First-principles data

hexagonal Pd₅Co (space group #189), under biaxial strain of +0.75% in the (101̄0) plane by HSE06 -> theoretical band gap Eg 0.00 eV
rhombohedral GaAlMg₃O₆ (space group #160) by HSE06 -> theoretical band gap Eg 4.81 eV
orthorhombic Cd₅Se₃Te₂ (space group #44), under biaxial strain of +0.8% in the (010) plane by DD-r2SCANH+SOC -> theoretical band gap Eg 1.42 eV; vs experiment: CdSe0.6Te0.4 (hexagonal, P63mc): band gap 1.55 eV (film, optical absorption)
orthorhombic Cd₂Pt (space group #63) by LDA -> theoretical band gap Eg 0.00 eV